First-principles data

## Ni3Ga in I4/mmm, +1.5% [110] uniaxial strain, lateral dimensions fixed
AM05 results
calculated bandgap: 0.00 eV
experiment: unstrained Ni3Ga (Cu3Au type, Pm-3m): band gap = 0 eV (a metal, no gap)

## Pb2CN2Cl2 in C2/m
HSE06+BSE results
refractive index at 589 nm including excitonic effects: 2.610

## CsSnBr3 in P4/mbm
PBEsol results
mean atomic volume: 37.9 Å^3/atom

## NaBSe2 in I-42d
PBEsol+D3(BJ) results
mean atomic volume: 18.6 Å^3/atom

## Mg3HfRh8 in P3m1
MACE-MPA-0 (machine-learned potential) results
GH: 40.42 GPa
aggregate Young's modulus Y (VRH): 111.2 GPa
C11: 223.6 GPa
C12: 115.1 GPa
C13: 102.3 GPa
C33: 255.8 GPa

## LaAlTiO5 in C2/c, biaxially strained by +1.5% in the (001) plane
PET-MAD-S 1.6 (machine-learned potential) results
mean atomic volume: 12.8 Å^3/atom

## B4AlP3As2 in Imm2
PBEsol results
formation energy from the elements: -0.19 eV per atom

## C10H10I4N2Pt in C2/m
mBEEF results
remark: doubtful
direction-averaged hole mass mh (harmonic mean): 1.650 mₑ

## ZnZrPd2 in P63/mmc
HSE06 results
formation energy from the elements: -0.77 eV per atom

## W2Au in C2/m
r²SCAN-L results
remark: doubtful: it includes the strain energy of another functional's geometry
formation energy from the elements: 0.40 eV per atom

## Cs2CuVO4 in Cmc2_1
PBE+U results
largest on-site spin moment: 0.000 Bohr magnetons

## PbCdSe2 in P4/mmm
TASK results
D(E) averaged from about 0.2 eV below to about 0.2 eV above EF: 0.308 states/eV per atom

## Nb3Ir in Pm-3n, -1% uniaxial strain along [111]
PET-OMAD-S (machine-learned potential) results
elastic strain energy: 0.929 meV per atom
σ (uniaxial, tension positive): -1.851 GPa

## NbRh in Pmma
TPSS results
D(E) averaged from about 0.2 eV below to about 0.2 eV above EF: 1.017 states/eV per atom
mean carrier speed at the Fermi energy: 4.108 10⁵ m/s

## PbTe in P6_3/mmc
MACE-MPA-0 (machine-learned potential) results
mean atomic volume: 35.8 Å^3/atom
experiment: PbTe (Fm-3m): volume = 33.61 Å³/atom (298 K, diffraction)

## TiRuCoAl in Pmmm
HSEsol results
mean atomic volume: 12.6 Å^3/atom